KNbO3 (potassium niobium oxide) (P4mm, tetragonal), Mg substituting for K, 1 in 6
functional: hybrid DFT (HSE06)
remark: doubtful: the cell isn't fully relaxed
calculated widest gap near the Fermi level: 3.318 eV
calculated gap between filled and empty levels: 0.000 eV

Ga7P6As (R3, rhombohedral), neutral Ga vacancy (site 2 of 3), 28-atom cell
functional: hybrid DFT (HSE06)
remark: doubtful: a missing or small moment may come from starting with too little spin, or none
calculated widest gap near the Fermi level: 1.925 eV
calculated gap between filled and empty levels: 0.000 eV

Ge8SSe7 (Cm), neutral Ge-on-Se antisite (site 3 of 5), 32-atom cell
functional: hybrid DFT (HSE06)
calculated widest gap near the Fermi level: 0.495 eV
calculated gap between filled and empty levels: 0.495 eV

GaS (R-3m), Al substituting for S, 1 in 26
functional: hybrid DFT (HSE06)
calculated widest gap near the Fermi level: 1.222 eV
calculated gap between filled and empty levels: 0.000 eV
net spin moment of the cell: 1 μB
largest spin moment on one atom: 0.152 μB
expt.: GaS (3-layer polytype, R-3m): band gap 2.55 eV (film, room-temperature photoluminescence)

MnHfF6 (Fm-3m, cubic), neutral Mn vacancy, 32-atom cell
functional: hybrid DFT (HSE06)
calculated widest gap near the Fermi level: 3.778 eV
calculated gap between filled and empty levels: 0.000 eV
net spin moment of the cell: 13 μB
largest spin moment on one atom: 4.124 μB

wurtzite-stannite CZGS (Pmn21, orthorhombic), Ag substituting for Cu, 1 in 8
functional: DFT (r2SCAN)
calculated widest gap near the Fermi level: 0.889 eV
calculated gap between filled and empty levels: 0.889 eV
expt.: undoped Cu2ZnGeS4 (orthorhombic, Pmn21): band gap 2.0 eV

Na4TiO4 (sodium orthotitanate) (P-1, triclinic), neutral O vacancy (site 2 of 4), 36-atom cell
functional: PBE0
calculated widest gap near the Fermi level: 2.898 eV
calculated gap between filled and empty levels: 2.890 eV

wurtzite gallium(III) phosphide (P63mc, hexagonal), Ta substituting for Ga, 1 in 18
functional: hybrid DFT (HSE06)
calculated widest gap near the Fermi level: 1.069 eV
calculated gap between filled and empty levels: 1.069 eV
net spin moment of the cell: 2 μB
largest spin moment on one atom: 1.146 μB
expt.: GaP (P63mc): band gap 2.19 eV (nanostructure, film, 10 K, photoluminescence excitation)